With HSEsol, we obtain for Ag8Mg16InAl7Te32 (I-42m) a volume per atom of 31.6 Å³/atom.

Calculations on CrHf₂₄Si₁₅ (Imm2) with r2SCAN yield a volume per atom of 18.0 Å³/atom.

Calculations on α-SnO (P4/nmm) with r2SCAN yield a volume per atom of 17.9 Å³/atom. In experiments on it, the volume is 17.48 Å³/atom (diffraction).

Calculations on Ta3W2Os (Cmmm) with r2SCAN yield a volume per atom of 16.5 Å³/atom.

With r2SCAN, we obtain for Zn2As2O7 (C2/m) a volume per atom of 11.9 Å³/atom. As measured, Zn2As2O7 (C2/c) has a volume of 12.13 Å³/atom (240 K, diffraction).

With r2SCANh, we obtain for SnCa₁₅Ge₁₆O₄₈ (Cm) a volume per atom of 10.3 Å³/atom.

With r2SCAN, we obtain for layered perovskite Ta₂SrLi₂O₇ (I4/mmm) a volume per atom of 11.8 Å³/atom. Experiment gives it a volume of 11.83 Å³/atom (diffraction).

With r2SCAN+rVV10, we obtain for Nb₅B₆ (Cmmm) a volume per atom of 10.8 Å³/atom.

Calculations on Ge4SiSe6 (Cc) with r2SCAN+rVV10 yield a volume per atom of 27.3 Å³/atom.

With HSEsol, we obtain for Al₇Ga₈Ag₁₆YTe₃₂ (I4̄) a volume per atom of 30.1 Å³/atom.

With r2SCANh, we obtain for TlBi3Si6O18 (P3) a volume per atom of 13.5 Å³/atom.

Calculations on TbP₃S₆ (P2₁/m) with r2SCAN+rVV10 yield a volume per atom of 21.8 Å³/atom.

With r2SCAN+rVV10, we obtain for Cd₄TeS₃ (I4̄2m) a volume per atom of 27.2 Å³/atom.

With rev-vdW-DF2, we obtain for SbPO₄ (P2₁/m) a volume per atom of 13.7 Å³/atom.

Calculations on Zn26SnS27 (F-43m) with r2SCANh yield a volume per atom of 20.0 Å³/atom.

Calculations on GaY₆Te₂S₃ (C2/m) with r2SCAN+rVV10 yield a volume per atom of 24.4 Å³/atom.

With r2SCAN, we obtain for Ga₂In₆PtO₈ (Fm3̄m) a volume per atom of 14.9 Å³/atom.

Calculations on Ga₄GeSb₂Se (I4̄2m) with r2SCAN yield a volume per atom of 26.3 Å³/atom.

Calculations on ThSc₂N₃ (P3̄m1) with r2SCAN yield a volume per atom of 13.3 Å³/atom.

Calculations on Ru₃YSi₂ (P6/mmm) with r2SCAN yield a volume per atom of 16.0 Å³/atom.

With r2SCAN+rVV10, we obtain for Zn₂CaF₆ (Pbcn) a volume per atom of 12.0 Å³/atom.

With r2SCAN, we obtain for PbTcO3 (Fd-3m) a volume per atom of 13.9 Å³/atom.

With r2SCAN+rVV10, we obtain for CoCuS₂ (R3m) a volume per atom of 14.5 Å³/atom.

Calculations on InPt₇Si₂ (I4/mmm) with r2SCAN yield a volume per atom of 15.8 Å³/atom.

With r2SCANh, we obtain for NbScN₂ (P6₃/mmc) a volume per atom of 10.7 Å³/atom.

With r2SCAN+rVV10, we obtain for Bi₃O₂S₃ (Cmce) a volume per atom of 20.3 Å³/atom. In the lab, Bi3O2S3 (I4/mmm) shows a volume of 20.31 Å³/atom (diffraction).

With r2SCAN+U+rVV10, we obtain for CuGdKO₃ (C2/m) a volume per atom of 14.2 Å³/atom.

Calculations on SnLa₂As (Cmcm) with r2SCAN yield a volume per atom of 31.2 Å³/atom.

Calculations on NbHfC₂ (C2/m) with r2SCAN yield a volume per atom of 11.8 Å³/atom.

Calculations on Sr2MgWO6 (I4/m) with r2SCAN yield a volume per atom of 12.4 Å³/atom.

With r2SCAN, we obtain for Ga₂Pt₂Ba (P2₁/c) a volume per atom of 22.9 Å³/atom.

With r2SCAN+rVV10, we obtain for cubic ScN (spin-unpolarized) a volume per atom of 11.3 Å³/atom. Experiment gives ScN (Fm-3m) a volume of 10.94 Å³/atom (diffraction).